Calculated properties

CsKAgInCl6 (P42/mmc) was studied in GGA-PBEsol, where its formation energy equals -1.40 eV/atom.
A 2D sheet of GaIn$_5$S$_6$ (on the lattice of In5GaSe6) was studied in HSE06@PBE, where its calculated band gap equals 2.01 eV.
Within r²SCAN, V$_6$AsN$_2$ (No. 149) (on the lattice of V6PN2) is found to have a density of states within about 0.2 eV of the Fermi level of 0.651 states/eV per atom.
Experimentally, CdS (P63mc) at ambient pressure has a static permittivity of 8.9 (300 K). cubic CdS (No. 216) (at 8 GPa) was studied in GGA-PBEsol (remark: doubtful), where its static dielectric constant equals 8.7.
When unstrained SiC (alpha, wurtzite, P63mc) is measured, the hole mass is 1 m_e (300 K). Within GGA-PBEsol, 14H-SiC (No. 156) (+1.6% uniaxial strain along [1-100]) is found to have a hole mass (harmonic mean over directions) of 0.689 m_e, an energy relative to the unstrained cell of 3.733 meV/atom and a uniaxial stress, positive in tension of 7.269 GPa.
When unstrained GaS (beta polytype, hexagonal, P63/mmc) is measured, the band gap is 2.53 eV (300 K, photomodulated reflectance). beta-GaS (+3% biaxial strain in the (0001) plane) was studied in PBE+D3, where its calculated band gap equals 0.83 eV.
Measurements on Tc (P63/mmc) find a volume of 14.30 Å³/atom (diffraction). Within GGA-PBE, hexagonal close-packed Tc is found to have a volume of 14.6 Å³/atom.
Cu$_2$OS (No. 11) was studied in SCAN (remark: doubtful: it includes the strain energy of another functional's geometry), where its formation energy equals -0.35 eV/atom.